At the PBE level, the (11-20) face of As2 In3 P1 (P3m1) (6.5 Å film) shows an ionization potential of 5.02 eV.

At the HSE06 level, a film with its surfaces parallel to the (010) planes of Cd1 Hg2 Te3 (about 14 Å thick ({110} on the underlying cubic axes), with S for the outermost Te) shows a calculated smallest direct gap of 0.828 eV.

As measured, bulk SiO2 (phase not stated) has a band gap of 8.8 eV (approximate value). At the HSE06@PBE level, the (100) face of α-cristobalite SiO<sub>2</sub> (7.6 Å film) shows a calculated band gap of 7.50 eV.

According to r2SCAN, Al2InGaSb4 (P-42m) has a volume of 30.7 Å³/atom.

According to PBE, the (11-20) surface of Ga2Al3As4Sb (R3m) (6.2 Å film) has a surface energy of 0.62 J/m2.

When SnSe2 (P-3m1) is measured, the formation enthalpy is -124.7 kJ/mol (298 K). According to LDA, 1T-SnSe<sub>2</sub> (P-3m1) (remark: doubtful: it includes the strain energy of another functional's geometry) has a formation energy of -0.33 eV/atom.

According to PBE, a neutral C vacancy (V<sub>C</sub>) (next to 3 Ge and 1 Si) in C3 Ge1 Si2 (P3m1) (24-atom cell, from the pure elements) has a formation energy of 2.36 eV.

According to PBE, In2NS (R-3m) has a lattice constant a of 3.627 Å and a lattice constant c of 18.34 Å.

At the r2SCAN level, a Cd-on-Al substitution (Cd<sub>Al</sub>) in Al1 Ga1 Sb2 (R3m) (1 in 7) shows a calculated widest gap near the Fermi level of 0.561 eV and a calculated gap between filled and empty levels of 0.000 eV.

Experiment gives undoped Ga2PAs (alloy, F-43m) a band gap of 2.0 eV (300 K). At the PBEsol level, a neutral As vacancy (V<sub>As</sub>) in CuPt-ordered Ga<sub>2</sub>PAs (R3m) (28-atom cell) shows a calculated widest gap near the Fermi level of 0.974 eV and a calculated gap between filled and empty levels of 0.000 eV.

According to PBE+D3(BJ), 1T-VTe2 (P-3m1) has a density of states within about 0.2 eV of the Fermi level of 0.671 states/eV per atom, a mean Fermi velocity of 3.225 10⁵ m/s, a spin polarisation near the Fermi level of 4.03 % and a largest spin moment on one atom of 0.770 μB.

As measured, Bi1 Sb1 (R-3m) has a density of 8.392 g/cm³ (284.15 K, specific gravity of Bi-Sb alloy). According to LDA, Bi1 Sb1 (R3m) has a lattice constant a of 4.411 Å, a lattice constant c of 11.27 Å, a density of 8.681 g/cm³, a mean distance to the nearest neighbour of 2.989 Å and a shortest distance between two atoms of 2.989 Å.

According to TPSS, a neutral Mo-on-W antisite (site 1 of 2) in NbW2MoS8 (P3m1) (36-atom cell) (remark: doubtful) has a density of states within about 0.4 eV of the Fermi level of 0.187 states/eV per atom.

According to PBE, an Ag-on-Zn substitution (Ag<sub>Zn</sub>) in rutile ZnF<sub>2</sub> (under +1.6% of biaxial strain in the (001) plane, 25% Ag) has a lattice constant a of 4.880 Å, a lattice constant c of 3.290 Å, a mean distance from the doped site to its 6 nearest neighbours of 2.245 Å and a change in volume per atom of 5.094 %.

According to PBE, the (100) face of MnP-type PtSi (5.6 Å film) (remark: doubtful: it includes the strain energy of another functional's geometry) has a surface energy of 1.50 J/m2.

At the PBE level, the (100) face of Ru2 Si2 Y1 (I4/mmm) (4.1 Å film) shows a calculated band gap of 0.00 eV.

According to vdW-DF-cx, Mo2WSn6 (C222) (remark: doubtful: it includes the strain energy of another functional's geometry) has an energy of mixing from MoSn2 and WSn2 in the P6222 structure of -2.651 meV/atom.

At the PBE level, the (010) face of brannerite-type CdV<sub>2</sub>O<sub>6</sub> (5.3 Å film) shows an ionization potential of 7.01 eV.

According to r2SCAN, a Nb-on-W substitution (Nb<sub>W</sub>) in α-WO<sub>3</sub> (P4/nmm) (25% Nb) has a lattice constant a of 5.398 Å, a mean distance from the doped site to its 6 nearest neighbours of 1.978 Å and a change in volume per atom of 1.874 %.

According to LDA, the (111) surface of fluorite-type CoSi2 (Fm-3m) (15.4 Å film) has a density of states within about 0.2 eV of the Fermi level of 0.455 states/eV per atom.

At the PBE level, a neutral Mo antisite on the Al site (Mo<sub>Al</sub>) (site 5 of 5) in Al10 Mo1 W1 (P312) (36-atom cell) shows a mean outward shift of the defect site's first shell of neighbours of -0.019 Å and a largest shift of a host atom of 0.035 Å.

According to PET-OMat-S (machine-learned potential), the (010) face of Ca1 Sb2 (P2<sub>1</sub>/m) (6.4 Å film) has a surface energy of 0.61 J/m2.

At the MACE-MPA-0 (machine-learned potential) level, Re substituting for Mo in MoFe2B4 (Immm) (1 in 5) shows a substitution energy of 1.36 eV.

According to LAK, C1 N1 Nb1 Ta1 (P3m1) has a density of states within about 0.4 eV of the Fermi level of 0.490 states/eV per atom.

According to PBE, a Sb-on-Si substitution (Sb<sub>Si</sub>) in Ge3 Si1 (P3m1) (1 in 9) has a calculated gap between filled and empty levels of 0.000 eV.

At the PBEsol level, the (010) surface of TiPtCuAl3 (Amm2) (5.5 Å film) shows a mean distance to the nearest neighbour of 2.597 Å, a distance between the film's outermost nuclei of 3.952 Å and a shortest distance between two atoms of 2.507 Å.

According to PET-OMat-S+D3(BJ) (machine-learned potential), Se1 Te1 W1 (P-3m1) has a formation energy of -0.29 eV/atom.

At the PBE level, the (100) face of N2 Ta1 V1 (Imm2) (7.2 Å film) shows a surface energy of 3.05 J/m2.

When LiNbO3 (R3c) is measured, the electron affinity is 1.5 eV. According to PBEsol, the (0001) surface of ilmenite-type LiNbO3 (R-3) (18.9 Å film) has an electron affinity of 2.76 eV.

At the PBE+U+D3(BJ) level, the (100) surface of CuInF4 (C2/m) (3.4 Å film) (remark: doubtful) shows a surface energy of 1.09 J/m2.

At the PBE level, a Mn-on-Co substitution (Mn<sub>Co</sub>) in Co4 Nb1 Ta1 (F-43m) (1 in 16) shows a density of states within about 0.4 eV of the Fermi level of 1.476 states/eV per atom, a spin polarisation near the Fermi level of -7.67 % and a largest spin moment on one atom of 1.706 μB.

According to PW91, a neutral In vacancy (V<sub>In</sub>) (site 4 of 4) in Al1 Ga1 In4 Sb6 (Pm) (24-atom cell) has a calculated gap between filled and empty levels of 0.000 eV.